| compound | space group | system | theory | remark | result | observed |
|---|---|---|---|---|---|---|
| AlN | - | +2% biaxial strain in the (0001) plane, other dimensions held | PBEsol | - | CBM effective mass 0.28 m₀ | - |
| fcc Re | - | - | r2SCAN | - | bulk resistivity at room temperature 12.0 μΩ-cm | Re (hexagonal, P63/mmc): resistivity = 19.1 μΩ cm (293 K) |
| antifluorite Li₂Se | Fm3̄m, no. 225 | +1% uniaxial strain along [111] | PET-MAD-S 1.6 (machine-learned potential) | - | cell volume per atom 18.0 Å^3/atom | unstrained Li2Se (Fm-3m): volume = 18.05 Å³/atom (diffraction) |
| rhombohedral Sb | - | +1% biaxial strain in the (0001) plane | PBE | without LO-TO splitting | ω_max(Γ) 144 1/cm | unstrained Sb (rhombohedral beta-antimony, R-3m): highest zone-centre phonon = 150.1 cm⁻¹ (Raman microscopy) |
| face-centered cubic Cd | - | - | LAK | doubtful | density of states N(E) averaged over approximately E_F ± 0.4 eV 0.368 states/eV per atom | - |
| layered LiRhO2 | R-3m | - | PBEsol | - | theoretical band gap E_g 1.36 eV | - |
| Al₂InPAs₂ | P3m1, no. 156 | on the lattice of GaAl2PAs2 | PBEsol | - | mean nearest-neighbor separation 2.388 Å; average distance from the In site to its 4 nearest neighbors 2.520 Å | - |
| Si₂N₂O | Cmc2₁, no. 36 | at 6 GPa | GW (G0W0 from PBE) | - | theoretical direct band gap 7.600 eV | - |
| MoRuCo2 | P4/mmm | - | PBEsol | - | wavenumber of the lowest-lying optical phonon at the Brillouin zone centre (negative if imaginary) 147.9 1/cm; basal-plane resistivity due to electron-phonon scattering at 300 K 14.64 μΩ-cm; 300 K lattice-scattering resistivity along c 9.471 μΩ-cm; electron-phonon interaction constant lambda 0.283; electron mean free path at 300 K 8.683 nm | - |
| Zr₂Nb₂CN | P4mm, no. 99 | - | PET-MAD-S 1.6 (machine-learned potential) | - | second-order elastic constant C44 81.40 GPa; Poisson's ratio (Voigt–Reuss–Hill average) 0.282; polycrystalline longitudinal sound velocity 6.197 km/s; polycrystalline transverse sound velocity 3.417 km/s; Debye temperature (elastic) 457.3 K | - |
| 2H-InCuO₂ | P6₃/mmc, no. 194 | - | PBE | - | theoretical direct band gap 0.587 eV | - |
| zinc blende BP | F4̄3m, no. 216 | +2.4% uniaxial strain along [111] | PBE | - | cell volume per atom 12.0 Å^3/atom | unstrained BP (F-43m): volume = 11.68 Å³/atom (diffraction) |
| BN | F-43m | at 6 GPa | GFN1-xTB (tight binding) | - | CBM effective mass 0.94 m₀ | - |
| CaCd2As2 | P-3m1 | - | PET-OMAD-S (machine-learned potential) | - | cell volume per atom 23.5 Å^3/atom | volume = 23.99 Å³/atom (diffraction) |
| ordered Si₀.₅Ge₀.₅ | Pmma, no. 51 | -0.5% biaxial strain in the (001) plane | LAK | - | theoretical direct band gap 1.157 eV | - |
| B3 ZnO | - | - | PET-OMAD-S (machine-learned potential) | - | cell volume per atom 11.8 Å^3/atom | ZnO (P63mc): volume = 11.80 Å³/atom (diffraction) |
| Al | - | +1% biaxial strain in the (110) plane, other dimensions held | r2SCAN | - | bulk resistivity at room temperature 2.3 μΩ-cm | unstrained Al (Fm-3m): resistivity = 2.65 μΩ cm (293 K) |
| antifluorite Na₂S | Fm3̄m, no. 225 | +2% biaxial strain in the (001) plane | GW (G0W0 from PBEsol) | - | theoretical direct band gap 4.074 eV | - |
| K₄H₃I | Pm3̄m, no. 221 | - | LDA | - | hole effective mass (harmonic mean over directions) 4.050 m₀; VRH shear modulus G 9.24 GPa; VRH Young's modulus 23.22 GPa; maximum zone-centre vibrational frequency of the computational cell 444.6 1/cm; Poisson's ratio (Voigt–Reuss–Hill average) 0.256; polycrystalline longitudinal sound velocity 3.751 km/s | - |
| antiperovskite AuK₃O | - | - | HSE06 | - | theoretical direct band gap 1.337 eV | - |
| NaKTe | P4/nmm, no. 129 | - | r2SCAN+D3(BJ) | - | CBM effective mass 0.25 m₀ | - |
| NiLaBN | P4/nmm, no. 129 | - | MACE-MPA-0 (machine-learned potential) | - | E_f -1.00 eV atom⁻¹ | - |
| B2NP | P-4m2 | +4.5% uniaxial strain along [001], other dimensions held | B3LYP | - | theoretical direct band gap 2.397 eV | - |
| ZnK₄P₂ | R3̄m, no. 166 | - | HSEsol | - | theoretical band gap E_g 1.64 eV | - |
| δ-HAlO₂ | Pmn2₁, no. 31 | +1.5% biaxial strain in the (001) plane | PBE | - | cell volume per atom 7.4 Å^3/atom | unstrained HAlO2 (Pmn21): volume = 7.05 Å³/atom (diffraction) |
| CdAs₂ | I4₁22, no. 98 | -0.8% biaxial strain in the (001) plane | B3LYP | - | theoretical band gap E_g 1.29 eV | unstrained CdAs2 (tetragonal, I4122): band gap = 1.0 eV |
| AlGa₂PAs₂ | I4̄m2, no. 119 | - | PBEsol | - | polycrystalline transverse sound velocity 3.188 km/s; Debye temperature (elastic) 376.8 K | - |
| RuNi | R3̄m, no. 166 | on the lattice of NiCu | optB88-vdW | - | total magnetic moment per atom 0.00 Bohr magnetons per atom | - |
| zeta′-SnAu₅ | - | +1.6% uniaxial strain along [0001] | rev-vdW-DF2 | - | density of states N(E) averaged over approximately E_F ± 0.2 eV 0.247 states/eV per atom | - |
| GaAuPdSn | P3m1 | - | PBEsol | - | bulk modulus K 111 GPa | - |
| MgZnO2 | P3m1 | +3% uniaxial strain along [0001] | r2SCAN | - | cell volume per atom 12.0 Å^3/atom | - |
| AlBP2 | P3m1 | -0.5% biaxial strain in the (11-20) plane | PBEsol | doubtful: the gap is so narrow that the bands may be inverted | hole effective mass (harmonic mean over directions) 0.410 m₀ | - |